Within r²SCAN+D3(BJ), 4H-GaSe is found to have a lattice constant a of 3.754 angstrom, a length of lattice vector c of 32.09 angstrom, a ρ of 5.043 g/cm^3, a mean nearest-neighbour (NN) spacing of 2.444 angstrom and an average layer spacing d_avg of 8.021 angstrom. Experiment gives it a = 3.755, c = 31.99 Å (δ, single crystal, X-ray diffraction). Experiment gives GaSe (hexagonal, P63/mmc) a density of 5.03 g/cm³.

Within mBJ, the Vac_In^{0} defect in rhombohedral ordered Sc0.5In0.5N [#166] (28-atom supercell) (remark: doubtful) is found to have a total spin moment m_s of the cell of 3 Bohr magnetons.

Within DFT-PBE, the As_S defect (site 1 of 4) in orthorhombic ordered Na0.5Li0.5MnS2 [#25] (x_As = 25%) (remark: not the ground state) is found to have a lattice constant a of 3.518 angstrom, a b of 5.102 angstrom, a length of lattice vector c of 8.349 angstrom, a doped-site bond distance d_avg, averaged over the 2 nearest neighbours of 2.503 angstrom and an atomic volume change ΔΩ/Ω_0 of 6.316 %.

Within RPBE, the (100) face of monoclinic Mn2Fe2Co [#12] (slab thickness = 5.7 Å) is found to have an electron work function of 3.56 eV.

The Al_Si defect (site 1 of 3) in orthorhombic BaSi2 (substituted fraction x = 1/16) was studied in DFT-PBE, where its lattice constant a equals 9.042 angstrom, its b equals 6.800 angstrom, its length of lattice vector c equals 11.57 angstrom, its doped-site bond distance d_avg, averaged over the 3 nearest neighbours equals 2.562 angstrom and its atomic volume change ΔΩ/Ω_0 equals 0.265 %.

Within DFT-PBE, the (110) face of B2 NiAl [#221] (slab thickness = 8.2 Å) is found to have a surface energy γ of 1.58 J/m^2.

alpha-cristobalite GeO2 [#92] was studied in DFT-PBEsol, where its mean atomic volume equals 14.9 Å³/atom. Measurements on GeO2 (P42/mnm) find a volume of 9.20 Å³/atom (diffraction).

monoclinic LiGeSiN3 [#8] was studied in DFT-PBE, where its m_e* equals 0.41 m₀.